First-principles data

| formula | symmetry | case | expt. | method | remark | result |
|---|---|---|---|---|---|---|
| GeTiS2Se2 | P3m1, No. 156 | - | - | rVV10 | - | formation enthalpy -0.71 eV atom⁻¹ |
| InGa4Al2P7 | R3m, No. 160 | - | - | PET-OMat-S (machine-learned potential) | - | K_0 74 GPa |
| tellurium dioxide | Fdd2, No. 43 | uniaxial [010] strain of +2% | unstrained TeO2 (α, P41212): optical gap 3.75 eV | GLLB-SC | - | computed E_g 5.40 eV |
| ZnCd2Te3 | Cmc21, No. 36 | - | - | GW (G0W0@r²SCAN) | - | computed E_g 1.90 eV |
| Sr4SnAs | Cmcm | - | - | PBEsol | - | G_H 19.42 GPa; VRH Young's modulus 47.90 GPa; Voigt-Reuss-Hill Poisson ratio ν_VRH 0.233; aggregate compressional wave velocity V_P 3.574 km/s; shear sound speed (polycrystalline) 2.108 km/s; Debye temperature derived from elastic moduli 213.7 K |
| AgHg2GaSe2S2 | Cm, No. 8 | using the AgHg2InSe2S2 cell parameters | - | PBEsol | without LO-TO splitting | highest optical phonon frequency at Γ 302 1/cm |
| Sr2HfS4 | I4/mmm, No. 139 | - | - | HSE06 | - | formation enthalpy -1.99 eV atom⁻¹ |
| TiVPd2Si4 | P4/mmm, No. 123 | - | - | PBEsol+DMFT | - | max. long-lived d moment (PM state) 0.368 Bohr magnetons; maximum short-time (τ = 0) d-shell moment 1.881 Bohr magnetons; m*/m_band 1.196 |
| Sn5S2Te3 | Cm | -2% biaxial strain in the (001) plane | - | SevenNet-0 (machine-learned potential) | doubtful: it relaxed to a cell whose proportions differ from the given one's by over 8% | elastic strain energy -1.105 meV per atom; mean in-plane stress (negative in compression) -0.916 GPa |
| NbSi | Pm-3m | - | - | LDA | - | DOS within ~0.2 eV of E_F 0.793 states/eV per atom; Fermi-surface average of v_F 4.773 10⁵ m/s |
| MoPtSe4 | P-6m2, No. 187 | - | - | PBEsol | doubtful: it includes the strain energy of another functional's geometry | formation enthalpy -0.27 eV atom⁻¹ |
| TiTa3Si2 | Fmm2, No. 42 | - | - | PBEsol | - | DOS within ~0.4 eV of E_F 0.614 states/eV per atom; maximum zone-centre vibrational frequency of the computational cell 449.5 1/cm |
| HgPb3Se3Te | R3m, No. 160 | - | - | HSE06 | - | formation enthalpy -0.39 eV atom⁻¹ |
| millerite (NiS) | R3m | - | bulk modulus 111 GPa (single crystal, single-crystal X-ray diffraction to 34.7 GPa) | PBEsol | - | K_0 145 GPa |
| HfVGe2 | Imm2, No. 44 | - | - | PBEsol | - | resistivity ρ at 300 K 105.7 micro-ohm cm |
| Ta4CN | C2/m, No. 12 | - | - | HSE06 | - | computed E_g 0.00 eV |
| Cs2Ba2BiSb | P-4m2, No. 115 | - | - | r²SCAN+D3(BJ)-ATM | doubtful | hole effective mass m_h* harmonically averaged over directions 1.057 mₑ |
| Ti4C3N | Cmmm, No. 65 | - | - | TM | - | computed E_g 0.00 eV |
| CdMg2Zn2Se5 | R3m | - | - | HSE06 | - | formation enthalpy -1.05 eV atom⁻¹ |
| TiIrRhPb | I-4m2, No. 119 | - | - | HSE06 | without LO-TO splitting | highest optical phonon frequency at Γ 242 1/cm |
| Re3S5Te | Cm, No. 8 | - | - | BEEF-vdW | - | average volume per atom 20.2 Å³/atom |
| ordered Si0.5Ge0.25Sn0.25 | Cm, No. 8 | uniaxial [010] strain of -1.5% | - | HSE06 | - | computed E_g (direct) 0.745 eV; elastic strain energy 2.197 meV per atom; uniaxial normal stress (compression negative) -1.901 GPa |
| LaAg2GeSi | I4mm | - | - | TPSS | - | DOS within ~0.2 eV of E_F 0.259 states/eV per atom |
| Fe6ZnGe | P4/mmm, No. 123 | (001) plane strained biaxially by +1.6% | - | PBEsol | - | minimum optical phonon frequency ω_min at the Γ point (imaginary modes negative) 163.3 1/cm |